{"compound": "Mg4ZnS2TeSe2", "space_group": "Cm, #8", "method": "optB88-vdW", "remark": "doubtful: it includes the strain energy of another functional's geometry", "energy of mixing from Mg4ZnS2Se3 and Mg4ZnS2Te3 in the Imm2 structure [meV/atom]": 13.69}
{"compound": "MnCuGa", "space_group": "P6_3/mmc, #194", "method": "r2SCAN", "formation energy [eV/atom]": -0.19}
{"compound": "Ag2HgGeSe4", "space_group": "I-42m, #121", "method": "TASK", "calculated band gap [eV]": 0.37}
{"compound": "Al5PAs4", "space_group": "Imm2, #44", "method": "GFN1-xTB (tight binding)", "remark": "without LO-TO splitting", "highest zone-center phonon [cm-1]": 414}
{"compound": "Ta3Au", "space_group": "Cmmm, #65", "method": "PBEsol", "volume [Å³/atom]": 17.3, "experiment": "Ta3Au (Pm-3n): volume = 17.78 Å³/atom (diffraction)"}
{"compound": "MgIn2", "space_group": "R32, #155", "method": "LDA", "formation energy [eV/atom]": -0.05}
{"compound": "Rh3Co2", "space_group": "I4/mmm, #139", "method": "r2SCAN", "remark": "doubtful", "volume [Å³/atom]": 13.0}
{"compound": "In6AlAs7", "space_group": "R3m, #160", "method": "r2SCAN", "electron effective mass [m_e]": 0.02}
{"compound": "orthorhombic ruthenium diboride", "system": "+0.5% equibiaxial strain in (100)", "method": "PBEsol+DMFT", "largest lasting moment of a d shell in the paramagnet [μB]": 0.058, "largest instantaneous moment of a d shell [μB]": 1.505, "mass enhancement of the quasiparticles": 1.075}
{"compound": "CaAg3Au2", "space_group": "Imm2, #44", "method": "PBEsol", "volume [Å³/atom]": 19.2}
{"compound": "Al6P5As", "space_group": "C222, #21", "method": "GFN1-xTB (tight binding)", "shear modulus (Hill average) [GPa]": 36.49, "Young's modulus (Hill average) [GPa]": 93.20, "Poisson's ratio (Hill average)": 0.277, "Vickers hardness (empirical estimate) [GPa]": 5.511, "longitudinal speed of sound in a polycrystal [km/s]": 6.843, "transverse speed of sound in a polycrystal [km/s]": 3.800}
{"compound": "Rb2Ag2SeTe", "space_group": "P-6m2, #187", "system": "-3% equibiaxial strain in (10-10)", "method": "r2SCAN+SOC", "volume [Å³/atom]": 30.8}
{"compound": "Ag2InGaTe4", "space_group": "I-4, #82", "system": "at p = 2 GPa", "method": "r2SCAN", "lowest optical phonon at the zone centre (negative if imaginary) [cm⁻¹]": 23.69}
{"compound": "MoWTi2Si4", "space_group": "Pmm2, #25", "method": "r2SCAN", "density [g/cm³]": 6.841, "mean distance to the nearest neighbour [Å]": 2.571, "lattice constant a [Å]": 2.949, "lattice constant b [Å]": 7.815, "lattice constant c [Å]": 5.138, "mean distance from the Mo site to its 12 nearest neighbours [Å]": 2.753}
{"compound": "CdZn4Se2Te3", "space_group": "R3m", "system": "-2% uniaxial strain along [1-100]", "method": "Stillinger-Weber (force field)", "lowest optical phonon at the zone centre (negative if imaginary) [cm⁻¹]": 33.13}
{"compound": "Nb5Pt", "space_group": "C2/m, #12", "method": "r2SCAN+SOC", "volume [Å³/atom]": 17.5}
{"compound": "tungsten digermanide", "space_group": "I4/mmm, #139", "system": "uniaxial strain ∥ [100]: +1.5%, transverse dimensions constant", "method": "HSE06", "lowest optical phonon at the zone centre (negative if imaginary) [cm⁻¹]": 159.6}
{"compound": "CoIr3Pt8", "space_group": "C2/m, #12", "method": "MACE-MPA-0 (machine-learned potential)", "transverse speed of sound in a polycrystal [km/s]": 2.203, "elastic Debye temperature [K]": 299.0}
{"compound": "PdO2F", "space_group": "C222_1, #20", "method": "HSE06", "calculated band gap [eV]": 0.00}
{"compound": "Cu7Ga", "space_group": "Fm-3m", "system": "on the lattice of Cu7Si", "method": "vdW-DF3-opt1", "remark": "doubtful: the k-mesh, or the interpolation on it, may be too coarse", "density of states within about 0.2 eV of the Fermi level [states/eV per atom]": 0.248}
{"compound": "NbV2Pd3", "space_group": "P4/mmm, #123", "method": "rVV10", "density of states within about 0.2 eV of the Fermi level [states/eV per atom]": 0.997}
{"compound": "TiSn3S3Se5", "space_group": "P3m1, #156", "method": "r2SCAN+rVV10", "lattice constant a [Å]": 3.708, "lattice constant c [Å]": 24.36, "density [g/cm³]": 5.124, "mean distance to the nearest neighbour [Å]": 2.608}
{"compound": "RbMoF6", "space_group": "R-3", "method": "HSE06", "calculated band gap [eV]": 2.19}
{"compound": "Rb2NaP", "space_group": "P6_3/mmc, #194", "method": "HLE17", "electron effective mass [m_e]": 0.22}